First-principles data

compound & symmetry & method & remark & enthalpy of formation [eV/atom] & measured \\
\hline
ZrSc$_2$YSb$_2$ & I4mm, No. 107 & DFT (PBEsol) & - & -0.8 & - \\
W$_3$Ta$_4$Ti$_4$ & C2/m, No. 12 & GAM & doubtful: it includes the strain energy of another functional's geometry & 0.0 & - \\
BiSnCsI$_6$ & P$\bar{3}$1c, No. 163 & PET-OMAD-S+D3(BJ) (machine-learned potential) & doubtful: it relaxed to a cell whose proportions differ from the given one's by over 8% & -1.0 & - \\
CsMo3S3 & P63/m & DFT (LDA) & doubtful: it includes the strain energy of another functional's geometry & -0.9 & - \\
InLa$_5$Se$_4$ & I4/m, No. 87 & BEEF-vdW & doubtful: it includes the strain energy of another functional's geometry & -1.7 & - \\
SnY$_4$Te$_4$ & C2/m, No. 12 & DFT (LDA) & doubtful: it includes the strain energy of another functional's geometry & -1.3 & - \\
Au$_6$CsFrSe$_4$ & C2/m, No. 12 & SCAN & doubtful: it includes the strain energy of another functional's geometry & -0.5 & - \\
YLuAu6 & Pmm2 & DFT (PBEsol) & - & -0.7 & - \\
ordered Ta$_{0.5}$Nb$_{0.5}$C & P4/nmm, No. 129 & MACE-MPA-0 (machine-learned potential) & - & -0.6 & - \\
K2NiF4-type barium orthostannate & - & DFT (LDA) & doubtful: it includes the strain energy of another functional's geometry & -2.9 & - \\
Ru$_4$YP$_2$ & P4$_2$/mnm, No. 136 & r2SCAN-L & doubtful: it includes the strain energy of another functional's geometry & -0.7 & - \\
SnPd$_8$ & I4/mmm, No. 139 & optPBE-vdW & - & -0.2 & - \\
Sc8Co3Au3Cu2 & I4/mmm & PET-OMat-S (machine-learned potential) & - & -0.5 & - \\
Co$_2$Fe$_3$Mn & Cmmm, No. 65 & vdW-DF-cx & doubtful: it includes the strain energy of another functional's geometry & 0.0 & - \\
In$_3$Zn$_6$Y$_2$LaMg$_3$ & C2, No. 5 & DFT (PBEsol) & - & -0.3 & - \\
calcium metagermanate perovskite & Pnma, No. 62 & DFT (PBEsol) & - & -2.4 & CaGeO3 (P-1): formation enthalpy -1280 kJ/mol (298 K, thermochemical tables) \\
Sn$_3$Pd$_3$Mg$_2$ & P6$_3$/mcm, No. 193 & BEEF-vdW & doubtful: it includes the strain energy of another functional's geometry & -0.4 & - \\
Ti$_{13}$Ba$_2$O$_{22}$ & Cmce, No. 64 & DFT (LDA) & doubtful: it includes the strain energy of another functional's geometry & -3.4 & - \\
AuCu$_3$Eu$_2$Ge$_4$ & C222, No. 21 & SevenNet-l3i5 (machine-learned potential) & - & -0.5 & - \\
In3AsSSe2 & Pmn21 & r2SCAN+D3(BJ)-ATM & doubtful: it includes the strain energy of another functional's geometry & -0.6 & - \\
ordered OsSi$_{0.25}$Ge$_{0.75}$ & R3, No. 146 & hybrid DFT (HSE06) & - & -0.2 & - \\
Pb$_2$Cs$_2$I$_3$Br$_3$ & Pmc2$_1$, No. 26 & PET-MAD-S 1.6 (machine-learned potential) & - & -1.5 & - \\
Al$_2$Ni$_2$Sc & P4/nmm, No. 129 & DFT (r2SCAN) & - & -0.5 & - \\
Sc6Se5 & C2/m & DFT (PBEsol) & - & -1.5 & - \\
ordered ZnSe$_{0.125}$Te$_{0.875}$ & Pmm2, No. 25 & SevenNet-0 (machine-learned potential) & - & -0.5 & - \\
BaY$_2$O$_4$ (barium yttrium oxide) & Fd$\bar{3}$m, No. 227 & WC & - & -3.5 & - \\
AlZn$_3$Ca$_2$ & Cm, No. 8 & DFT (r2SCAN) & - & -0.3 & - \\
PtIrBa$_6$ & R$\bar{3}$, No. 148 & vdW-DF-cx & doubtful: it includes the strain energy of another functional's geometry & -0.3 & - \\
Bi$_2$AgSbTe$_4$ & I4/mmm, No. 139 & hybrid DFT (HSE06) & - & -0.1 & - \\
RhCo$_4$SrP$_2$ & Immm, No. 71 & DFT (r2SCAN) & - & -0.4 & - \\
IrTiO$_4$ & I4$_1$md, No. 109 & DFT (r2SCAN) & - & -2.1 & - \\
Ga$_4$PdRh$_2$Y & R$\bar{3}$m, No. 166 & PET-MAD-S 1.6 (machine-learned potential) & - & -0.7 & - \\